crystal, symmetry, case, functional, remark, result, measured
Ba2BiNbO6, "P4/mmm, No. 123", -, DFT (PBEsol), -, DOS near EF (about ±0.2 eV) 0.108 states/eV per atom, -
MoGeSi, I4mm, +4.5% uniaxial strain along [110], DFT (PBE), doubtful, DOS near EF (about ±0.2 eV) 0.126 states/eV per atom, -
ordered GaP0.5Sb0.5, "P3m1, No. 156", -, vdW-DF-C09, doubtful, DOS near EF (about ±0.2 eV) 0.049 states/eV per atom, -
CaRu2ZrO6, R32, -, DFT (PBEsol), -, DOS near EF (about ±0.2 eV) 0.568 states/eV per atom; spin polarisation near the Fermi level -39.06 %; largest atomic spin magnetic moment 0.681 Bohr magnetons, -
InAuNiSn, "P3m1, No. 156", -, DFT (r2SCAN), -, DOS near EF (about ±0.2 eV) 0.473 states/eV per atom; average electron speed at the Fermi level 8.055 10⁵ m/s, -
1T-tantalum disulphide, -, uniaxially strained by -1% along [1-100], DFT-LDA, -, "DOS near EF (about ±0.2 eV) 0.461 states/eV per atom; average electron speed at the Fermi level 5.651 10⁵ m/s; energy relative to the unstrained structure 0.968 meV atom⁻¹; σ (uniaxial, tension positive) -1.903 GPa", -
Pt3Ni3P2, P-4m2, -, DFT-LDA, -, DOS near EF (about ±0.2 eV) 0.858 states/eV per atom, -
CoPd, "C2/m, No. 12", -, DFT (r2SCAN), -, DOS near EF (about ±0.2 eV) 0.886 states/eV per atom; average electron speed at the Fermi level 3.347 10⁵ m/s; spin polarisation near the Fermi level -72.58 %; largest atomic spin magnetic moment 2.149 Bohr magnetons, "CoPd (alloy, Fm-3m): ordered moment = 2 μB (for Co, neutron diffuse scattering)"
Fe6GaSi, P4/mmm, at 10 GPa, DFT (PBEsol), -, DOS near EF (about ±0.2 eV) 0.692 states/eV per atom; spin polarisation near the Fermi level -30.95 %; largest atomic spin magnetic moment 2.223 Bohr magnetons, -
SrFeNSe2, "P4/mmm, No. 123", -, DFT (r2SCAN), -, DOS near EF (about ±0.2 eV) 0.385 states/eV per atom; spin polarisation near the Fermi level 45.85 %; largest atomic spin magnetic moment 2.049 Bohr magnetons, -
ordered CoSi0.5Ge0.5, "P4/mmm, No. 123", uniaxially strained by +1% along [110], DFT-LDA, -, "DOS near EF (about ±0.2 eV) 0.925 states/eV per atom; average electron speed at the Fermi level 2.880 10⁵ m/s; spin polarisation near the Fermi level -37.69 %; largest atomic spin magnetic moment 0.388 Bohr magnetons; energy relative to the unstrained structure -0.514 meV atom⁻¹; σ (uniaxial, tension positive) -1.239 GPa", -
SnCdSeTe, "Pm, No. 6", -, DFT-LDA, -, DOS near EF (about ±0.2 eV) 0.140 states/eV per atom, -
MnRuCo2Ni4, Pmm2, -, AM05, -, DOS near EF (about ±0.2 eV) 1.405 states/eV per atom; spin polarisation near the Fermi level 6.25 %; largest atomic spin magnetic moment 2.818 Bohr magnetons, -
Ti2MoN3, "Immm, No. 71", -, LAK, -, DOS near EF (about ±0.2 eV) 0.408 states/eV per atom, -
Fe5Co3Ni2, "Cmmm, No. 65", -, PW91, -, DOS near EF (about ±0.2 eV) 1.102 states/eV per atom; spin polarisation near the Fermi level -39.20 %; largest atomic spin magnetic moment 2.537 Bohr magnetons, -
BaSb2, P21/m, -, SCAN, -, DOS near EF (about ±0.2 eV) 0.116 states/eV per atom, -
NbAlAs2, "P3m1, No. 156", 12 GPa, DFT (PBE), "doubtful: the k-mesh, or the interpolation on it, may be too coarse", DOS near EF (about ±0.2 eV) 0.879 states/eV per atom; average electron speed at the Fermi level 3.342 10⁵ m/s, -
maldonite (Au2Bi), -, 0.5 GPa, TPSS, -, DOS near EF (about ±0.2 eV) 0.224 states/eV per atom, -
PbSi3C2Ge2, "P3m1, No. 156", 12 GPa, DFT (PBEsol), -, DOS near EF (about ±0.2 eV) 0.179 states/eV per atom, -
Nb2Si3C5, R3m, -, LAK, -, DOS near EF (about ±0.2 eV) 0.281 states/eV per atom, -
MoReSe4, -, "free-standing 2D crystal, fixed MoReS4 cell", DFT (r2SCAN), -, DOS near EF (about ±0.2 eV) 0.364 states/eV per atom, -
VTe2 (vanadium(IV) telluride), "P-3m1, No. 164", -, DFT (PBE), doubtful, DOS near EF (about ±0.2 eV) 0.624 states/eV per atom; spin polarisation near the Fermi level 11.09 %, -
AuInHf2O6, "P4/mmm, No. 123", -, SCAN, doubtful, DOS near EF (about ±0.2 eV) 0.192 states/eV per atom, -
AuScTe2, "R3m, No. 160", -, DFT (r2SCAN), -, DOS near EF (about ±0.2 eV) 0.383 states/eV per atom; average electron speed at the Fermi level 2.369 10⁵ m/s, -